Calculated properties

formula  space group  case  experiment  functional  remark  result
GeVFeO4  P212121  -  -  PBE+U  -  lattice parameter a 5.074 angstrom; b 6.237 angstrom; unit-cell parameter c 10.72 angstrom
Ga3N2Sb  P3m1  -  -  r2SCAN  doubtful: it includes the strain energy of another functional's geometry  ΔE_f -0.26 eV/atom
Au7Ag  Pmmm  -0.75% uniaxial strain along [001]  -  PBE+D3(BJ)+SOC  -  density of states at the Fermi level 0.304 states/eV per atom
hexagonal-diamond Ge  P6_3/mmc  +2.4% shear strain between [11-20] and [0001]  -  PBE  -  total energy per atom referenced to zero strain 1.531 meV/atom; τ_shear 0.853 GPa
zincblende ZnS  -  +3% biaxial strain in the (001) plane  -  PBE  -  total energy per atom referenced to zero strain 8.000 meV/atom; mean in-plane normal stress in the tension-positive convention 2.385 GPa
ZnSiO3  Imm2  -  -  PBE  -  theoretical lowest direct bandgap 2.302 eV
ordered Sn0.1Si0.4Ge0.5  I-4  +0.5% uniaxial strain along [001]  -  r2SCAN  -  lattice parameter a 8.917 angstrom; unit-cell parameter c 5.684 angstrom; calculated density 4.367 g cm⁻³; average nearest-neighbor distance 2.424 angstrom; shortest Si–X distance (X in the first shell) 2.400 angstrom; maximum first-shell Si–neighbour separation r_max 2.423 angstrom
ZnHg6S7  I-4m2  at 1 GPa  -  Stillinger-Weber (force field)  -  cell volume per atom 24.0 Å³/atom
Ta2WCo9  R3m  -0.75% uniaxial strain along [0001]  -  PBEsol  -  mean density of states in a window of roughly ±0.4 eV centred on E_F 0.966 states/eV per atom; total energy per atom referenced to zero strain 0.949 meV/atom; uniaxial stress (tension positive) -3.472 GPa
BiSbSeTe2  -  sheet, +1% biaxial strain in its plane  -  SCAN  -  ionization energy 5.40 eV
ordered Zr0.5Ti0.5O2  Cmmm  -0.75% uniaxial strain along [001]  unstrained Zr0.5Ti0.5O2 (zirconium titanate, Zr/Ti disordered, Pbcn): highest zone-centre phonon = 790 cm⁻¹ (powder, Raman spectroscopy)  PBE  without LO-TO splitting  top zone-centre optical mode 762 cm⁻¹
GaAl2PAs2  Imm2  on the lattice of InAl2PAs2  -  PBE  doubtful  ε_s 13.5
V4CuMn3O12  R-3  -  -  r2SCAN  -  magnetization M 0.90 μB/atom
Mn2FeBaO6  C2/m  -  -  PBE+U  -  magnetization M 1.20 μB/atom
Co4Nb2O9  P-3c1  -  ordered moment = 2.52 μB (for Co, the larger of two Co sites' moments, at 5 K, by neutron diffraction, on a powder)  r2SCAN  -  maximum spin magnetic moment on a single atom 2.650 μB
Ge5Sn  P3m1  -  -  r2SCAN  -  calculated density 5.365 g cm⁻³; average nearest-neighbor distance 2.487 angstrom; lattice parameter a 4.126 angstrom; unit-cell parameter c 10.12 angstrom; average Sn-site bond length (4 nearest neighbors) 2.595 angstrom
zincblende CdTe  -  +1.5% biaxial strain in the (001) plane  unstrained CdTe (F-43m): volume = 34.01 Å³/atom (diffraction)  PBEsol  -  cell volume per atom 34.6 Å³/atom
Sc3BBi  Pm-3m  -  -  PBE  -  ΔE_f -0.60 eV/atom
NbTi2N3  Immm  -1% biaxial strain in the (100) plane  -  PET-MAD-S 1.6 (machine-learned potential)  -  total energy per atom referenced to zero strain 2.841 meV/atom; mean in-plane normal stress in the tension-positive convention -4.806 GPa
TlV7O12  C2/m  -  -  r2SCAN  -  theoretical band gap on the k-point mesh, which may exceed the true gap (0 if below 0.1 eV) 0.00 eV
ordered Ga1.5Al0.5O3  R3  +4.5% biaxial strain in the (0001) plane  -  PET-OMat-S (machine-learned potential)  -  cell volume per atom 10.4 Å³/atom
Ru3ZrB2  P6/mmm  -  -  SevenNet-l3i5 (machine-learned potential)  -  C44 100.2 GPa; isotropic Poisson ratio (VRH) 0.351; longitudinal acoustic velocity (polycrystalline average) 6.397 km/s; S-wave velocity of the polycrystalline material 3.061 km/s; elastic Debye temperature θ_D 438.0 K
GaYS2H2  Pmm2  -  -  PBE  -  mean density of states in a window of roughly ±0.2 eV centred on E_F 0.360 states/eV per atom
Bi2Co2TiZr  P-4m2  -  -  PBEsol  doubtful  m_e* 1.87 m₀
CuSbF2Br2  Pmn2_1  -  -  PBE+D3(BJ)  -  cell volume per atom 20.0 Å³/atom
ordered Sn0.5Ge0.5O  P4/nmm  +4.5% biaxial strain in the (001) plane, other dimensions held  -  rev-vdW-DF2  without LO-TO splitting  top zone-centre optical mode 478 cm⁻¹
CaSrPCl  Pmmm  on the lattice of SrCaPBr  -  PBEsol  -  average nearest-neighbor distance 2.928 angstrom; average Cl-site bond length (6 nearest neighbors) 3.020 angstrom
CdGe2Br6  P-3m1  -  -  MACE-MPA-0 (machine-learned potential)  doubtful: it includes the strain energy of another functional's geometry  ΔE_f -0.82 eV/atom
Ni2CoSi6  I4/mmm  at 4.5 GPa  -  PBEsol  -  lattice parameter a 3.754 angstrom; unit-cell parameter c 15.87 angstrom; calculated density 5.122 g cm⁻³; average nearest-neighbor distance 2.284 angstrom; shortest Co–X distance (X in the first shell) 2.280 angstrom; maximum first-shell Co–neighbour separation r_max 2.280 angstrom
AlLaO3  Imma  -2% biaxial strain in the (001) plane  unstrained AlLaO3 (Pm-3m): volume = 11.08 Å³/atom (diffraction)  PBEsol  -  cell volume per atom 10.5 Å³/atom
ferroelectric LiNbO3  R3c  started as Cc  volume = 10.63 Å³/atom (293 K, diffraction)  PBEsol  -  cell volume per atom 10.5 Å³/atom
NbVO4  Cmmm  -  -  r2SCAN  -  mean density of states in a window of roughly ±0.2 eV centred on E_F 0.405 states/eV per atom; spin polarization ratio near the Fermi energy 82.58 %; maximum spin magnetic moment on a single atom 1.631 μB